First-principles data

Ga2AlN3 (space group No. 36)
functional: HSE
theoretical direct gap Eg^dir: 4.07 eV
observed: Ga2AlN3 (alloy, P63mc): band gap = 4.09 eV (film, photoluminescence peak)

PbSc2Se4 (space group No. 62)
functional: HSE
theoretical direct gap Eg^dir: 2.20 eV

MnAl2Si (space group No. 102)
functional: r²SCAN
theoretical direct gap Eg^dir: 0.65 eV

geikielite (MgTiO3) (space group R-3)
functional: HSE
theoretical direct gap Eg^dir: 5.39 eV
D_calc: 3.92 g/cm³
formation energy with respect to competing phases: -9 meV per atom
observed: band gap = 3.7 eV (geikielite), density = 4 g/cm³ (hexagonal, approximate)

ilmenite-type lithium metaarsenate
functional: HSE
theoretical direct gap Eg^dir: 6.23 eV
D_calc: 4.53 g/cm³
formation energy with respect to competing phases: -23 meV per atom
observed: LiAsO3 (C2/c): density = 3.66 g/cm³ (single crystal, pycnometry)

Ba2Zn2ClF7 (space group No. 11)
functional: HSE
theoretical direct gap Eg^dir: 6.39 eV

ordered Mg0.5Hg0.5SiP2 (space group No. 82)
functional: HSE
theoretical direct gap Eg^dir: 2.21 eV

Y4Zr3O12 (space group P-1)
functional: HSE
theoretical direct gap Eg^dir: 6.01 eV
D_calc: 5.45 g/cm³
formation energy with respect to competing phases: -14 meV per atom

K3SbSe3 (space group No. 198)
functional: HSE
theoretical direct gap Eg^dir: 3.15 eV

BaCr2O4 (space group Pmmn)
functional: HSE
theoretical direct gap Eg^dir: 4.10 eV
theoretical band gap with SOC: 3.75 eV

CdZnGe2P4 (space group I-4)
functional: HSE
theoretical direct gap Eg^dir: 1.96 eV
theoretical band gap with SOC: 1.85 eV

KVO3 (space group Pbcm)
functional: HSE
theoretical direct gap Eg^dir: 4.82 eV
D_calc: 2.81 g/cm³
formation energy with respect to competing phases: 6 meV per atom
observed: band gap = 3.1 eV (powder, 295 K, diffuse reflectance), density = 2.848 g/cm³ (orthorhombic, calculated from measured cell, X-ray density)

tin monoxide (space group No. 31)
functional: HSE
theoretical direct gap Eg^dir: 2.77 eV
theoretical band gap with SOC: 2.00 eV
observed: SnO (P4/nmm): smallest direct gap = 2.5 eV, band gap = 0.7 eV

SbCl2F (space group No. 14)
functional: HSE
theoretical direct gap Eg^dir: 4.87 eV

ordered Cd0.2Zn0.8Se (space group No. 119)
functional: HSE
theoretical direct gap Eg^dir: 2.06 eV
D_calc: 5.26 g/cm³
formation energy with respect to competing phases: 8 meV per atom
observed: Cd0.2Zn0.8Se (alloy, zincblende, F-43m): band gap = 2.37 eV (film, 300 K, spectroscopic ellipsometry)

Ba4Nb2O9 (space group P63/m)
functional: r²SCAN
theoretical direct gap Eg^dir: 4.12 eV